orthorhombic MnFe$_2$Pd$_4$Co$_5$ (Pmm2); LDA; net moment: 1.54 μB/atom
tetragonal ordered NaTa$_{0.5}$Nb$_{0.5}$O$_3$ (P4/mmm); r2SCAN (remark: without LO-TO splitting); top optical phonon: 896 cm-1
monoclinic Ag$_2$CO$_3$; PBEsol; lattice constant a: 3.140 Å; lattice constant b: 9.584 Å; lattice constant c: 4.948 Å; density: 6.180 g/cm³; mean distance to the nearest neighbour: 1.587 Å; β of the conventional cell: 95.71 °; vs observed: a = 4.852, b = 9.553, c = 3.255 Å (diffraction structure refinement, on the paper's own axes), density = 6070 kg/m³
monoclinic BaO$_6$BrCl (Cc), (010)-plane biaxial strain: +0.8%; MACE-MPA-0+D3(BJ) (machine-learned potential); energy relative to the unstrained cell: 0.370 meV/atom; mean in-plane stress, positive in tension: 0.411 GPa
tetragonal SrAl$_4$ (I4/mmm), ε$_{biax}$ = +3% in the (110) plane, all other strains zero; revPBE; density of states within about 0.2 eV of the Fermi level: 0.277 states/eV per atom
hexagonal Ta$_2$Al$_3$C$_4$ (P6$_3$/mmc); PBE; volume: 11.3 Å³/atom
tetragonal Ba$_2$SrTi$_3$O$_9$ (P4/mmm), uniaxial strain ε = -0.5% along [001]; r2SCAN; energy relative to the unstrained cell: 0.265 meV/atom; uniaxial stress, positive in tension: -1.368 GPa
orthorhombic La$_2$WO$_6$ (Ccce); PBEsol (remark: doubtful); mean electron mass: 2.20 m_e